DFT results

Formula & Symmetry & Case & Method & Remark & Result & measured \\
\hline
Sc$_3$BiSe$_4$S$_2$ & P2$_1$/m & - & LDA & doubtful: it includes the strain energy of another functional's geometry & excess enthalpy over a mechanical mixture of P21/m Sc$_3$BiS$_6$ and P21/m Sc$_3$BiSe$_6$ 9.100 meV/atom & - \\
Mg$_2$HgZnS$_4$ (11$\bar{2}$0) surface & P3m1 & 9.9 Å film & HSEsol & - & calculated bandgap 2.7 eV & - \\
BeZnS$_2$ & - & (11$\bar{2}$0) surface slab, about 7 Å thick ({110} on the underlying cubic axes), with O for the outermost S & LDA & - & IP 6.2 eV & - \\
SrMgAu$_2$Ge$_2$ (11$\bar{2}$0) surface & P$\bar{3}$m1 & 6.6 Å film & r2SCAN+SOC & - & vacuum work function 3.6 eV & - \\
Zr6N2O & Pnnm & (001) surface, 9.7 Å film & r²SCAN & - & specific surface energy 2.3 J/m2 & - \\
FeSi$_2$ (101) surface & P4/mmm & 4.8 Å film & r²SCAN & - & vacuum work function 4.5 eV & FeSi2 (Cmce): work function 4.7 eV (film, ultraviolet photoelectron spectroscopy) \\
L21 Co$_2$FeAl & - & - & HLE17 & - & density of states within about 0.4 eV of the Fermi energy 0.281 states/eV per atom; spin polarisation near the Fermi level 12.97 %; largest single-site spin moment (m$_{max}$) 2.892 μB & CoFe0.5Al0.5 (Pm-3m): ordered moment 2.68 μB (film, 10 nm, for Fe, 300 K, XMCD sum rules) \\
RhNi2Al3 & P4/mmm & - & optB88-vdW & - & density of states within about 0.4 eV of the Fermi energy 0.409 states/eV per atom & - \\
Au9In3Bi2Sb & R3 & - & vdW-DF3-opt2 & doubtful: it includes the strain energy of another functional's geometry & enthalpy of formation 0.0 eV/atom & - \\
Ca$_5$NbO$_6$ & C2/m & - & r²SCAN & - & density of states within about 0.4 eV of the Fermi energy 0.509 states/eV per atom & - \\
CoNi$_5$ (001) surface & P2/m & 12.0 Å film & PBEsol & - & specific surface energy 2.2 J/m2 & - \\
HfTa$_4$Nb$_5$ (101) surface & P4/mmm & 12.9 Å film & PET-OMat-S (machine-learned potential) & - & specific surface energy 2.2 J/m2 & - \\
In$_5$N$_4$P (11$\bar{2}$0) surface & R3m & 7.2 Å film & HSE06 & - & IP 5.4 eV & - \\
CdAs$_2$ (010) surface & P2$_1$/c & 8.0 Å film & HSE06 & - & calculated bandgap 0.8 eV & bulk CdAs2 (I4122): band gap 1.0 eV (298 K) \\
HfTiCu & P4/nmm & - & PBEsol & - & atomic volume 16 Å³ per atom & - \\
Mg$_2$ZnTe$_3$ (010) surface & Cc & 13.4 Å film & LDA & - & IP 5.9 eV & - \\
Ta3W3B4 & C2 & - & r2SCAN+rVV10 & - & density of states within about 0.4 eV of the Fermi energy 0.302 states/eV per atom & - \\
BaY$_4$In$_5$ (110) surface & P4/mmm & 10.7 Å film & HSE06 & - & calculated bandgap 0.0 eV & - \\
V4CrCo & P4/mmm & neutral Co-on-Cr antisite, 24-atom cell, from the pure elements & r²SCAN & - & E$_{form}$ -0.2 eV & - \\
Pt$_3$Au (110) surface & P4/mmm & 7.9 Å film & PBEsol & - & specific surface energy 2.0 J/m2 & - \\
MoNi$_{14}$Ga & P4/mmm & neutral vacancy on the Ni sublattice (site 1 of 5), 32-atom cell & PBEsol & - & density of states within about 0.4 eV of the Fermi energy 1.286 states/eV per atom; spin polarisation near the Fermi level -35.98 %; total magnetization of the cell 9.021 μB; largest single-site spin moment (m$_{max}$) 0.771 μB & - \\
BeSnPAs & I212121 & - & PBEsol & - & calculated maximum gap around the Fermi energy 0.588 eV; calculated highest occupied to lowest unoccupied eigenvalue gap 0.588 eV & - \\
In$_4$Bi$_3$ & R$\bar{3}$ & neutral vacancy on the In sublattice (site 2 of 3), 28-atom cell & r²SCAN & - & density of states within about 0.4 eV of the Fermi energy 0.383 states/eV per atom & - \\
SrPbTi$_2$O$_6$ & P$\bar{1}$ & neutral vacancy on the Ti sublattice (site 1 of 2), 40-atom cell & PBEsol & - & total magnetization of the cell 2 μB; largest single-site spin moment (m$_{max}$) 0.794 μB & - \\